Calculated properties

GGA-PBEsol run on Cu in Fm-3m, (110) surface, 8.8 Å film finished: work function = 4.48 eV; vs experiment: work function = 4.5 eV (single crystal, (110) face, angle-resolved photoemission)
GGA-PBE run on MoNiP2(10-10) surface in P6_3/mmc, no. 194, 11.6 Å thick film finished: work function = 4.90 eV
GGA-PBE run on NbVP2 in Imm2, (010) surface, 8.2 Å film finished: work function = 4.69 eV
rev-vdW-DF2 run on 1T-VTe2 in P-3m1, sheet, 2 layers finished: work function = 4.84 eV; vs experiment: VTe2 (P-3m1): work function = 4.7 eV (film, 1 layer, (001) face, 300 K, synchrotron photoemission)
GGA-PBE run on CrB-type VB(001) surface, 7.4 Å thick film finished: work function = 3.97 eV
PW91 run on Ta2CN in Imm2, (100) surface, 7.4 Å film finished: work function = 3.92 eV
GGA-PBEsol run on MoTe2, Bi substituting for Mo in a sheet, Bi doping level: 8.33% finished: work function = 4.68 eV
r²SCAN run on Be(11-20) surface in P6_3/mmc, no. 194, 13.6 Å thick film finished: work function = 3.87 eV; vs experiment: Be (hcp, P63/mmc): work function = 4.98 eV